First-principles data

1. antiperovskite Mg3NSb, under 4 GPa: PBEsol0 calculated smallest direct gap 2.209 eV; vs experiment: Mg3NSb (Pm-3m): smallest direct gap 1.3 eV (film, 295 K, optical absorption onset)